At the r²SCAN level, KLaTi2O6 in No. 123 shows a calculated band gap of 2.27 eV. At the r²SCAN level, PbZnS2 in No. 156 shows a calculated band gap of 1.00 eV. According to GGA-PBE, Sc2PbTiO6 in No. 31 has a calculated band gap of 2.11 eV. At the GGA-PBE level, CaInNH2 in No. 187 shows a calculated band gap of 0.58 eV. According to GGA-PBE, ordered Rb0.5K0.5Cl in No. 123 (+1.5% uniaxial strain along [100], other dimensions held) has a calculated band gap of 4.83 eV. At the GW (G0W0@PBE) level, zirconia in No. 137 shows a calculated band gap of 5.56 eV. Experimentally, it has a band gap of 5.8 eV (tetragonal). According to HSE06@PBE, CaHgOS in P63mc (+0.8% biaxial strain in the (0001) plane) has a calculated band gap of 1.79 eV. At the PBE+rVV10L level, 2H-WTe2 in P63/mmc (-4.5% biaxial strain in the (0001) plane, other dimensions held) shows a calculated band gap of 0.53 eV. Experimentally, WTe2 (1T', 6-layer polytype) has a band gap of 0.06 eV (quantum spin Hall monolayer on bilayer graphene/6H-SiC, scanning tunneling spectroscopy). At the HSE03 level, InTaCl8 in No. 3 shows a calculated band gap of 3.56 eV. At the HSEsol level, PdN6H12O4 in No. 12 shows a calculated band gap of 1.51 eV. At the HSE06+D3(BJ) level, ordered In0.5Al0.5N in No. 8 shows a calculated band gap of 2.52 eV. Experimentally, In0.5Al0.5N (alloy, wurtzite, P63mc) has an optical gap of 2.56 eV (film, sputtered on sapphire, degenerate n-type 10^20-10^21 cm-3, Burstein-Moss shifted). According to HSE, ordered Ge0.5Si0.5O2 in No. 20 has a calculated band gap of 6.34 eV. At the LAK level, ZrSe in No. 194 shows a calculated band gap of 0.00 eV. At the PW91 level, TiMoCS in P-6m2 shows a calculated band gap of 0.00 eV. According to GFN1-xTB (tight binding), NbMo2ReS8 in No. 44 (+0.75% biaxial strain in the (010) plane) has a calculated band gap of 0.75 eV. At the HSE03 level, Sr2TiSnO6 in No. 87 (+3% uniaxial strain along [110]) shows a calculated band gap of 4.02 eV. According to GLLB-SC, trigonal selenium (+1.6% uniaxial strain along [11-20], other dimensions held) has a calculated band gap of 0.96 eV. Measurements on unstrained Se (hexagonal, P3121) find a band gap of 1.77 eV. At the HSE level, a sheet of RuFeBr6 (remark: doubtful) shows a calculated band gap of 0.00 eV. According to HSE06@PBE, MgCdSn2O6 in R3 (+3% biaxial strain in the (0001) plane, other dimensions held) has a calculated band gap of 2.66 eV. At the GW (G0W0@PBE) level, 2H-silicon (+2.4% uniaxial strain along [1-100]) shows a calculated band gap of 0.70 eV. Measurements on unstrained Si (4-layer polytype, P63/mmc) find a band gap of 1.2 eV (optical transmission). According to HSE06@PBE, ordered GaP0.4As0.6 in No. 44 (+2% uniaxial strain along [010]) has a calculated band gap of 1.65 eV. In experiments on unstrained GaP0.4As0.6 (alloy, F-43m), the band gap is 1.91 eV (300 K). At the GW (G0W0@PBE) level, strontium titanate in No. 99 shows a calculated band gap of 3.37 eV. In the lab, SrTiO3 (perovskite) shows a band gap of 3.2 eV (n-type anode, band-gap light photon energy). According to HSE, a sheet of Bi2Te3 has a calculated band gap of 1.46 eV. At the GGA-PBEsol level, In4ScSbAs5N in P3m1 shows a calculated band gap of 0.00 eV.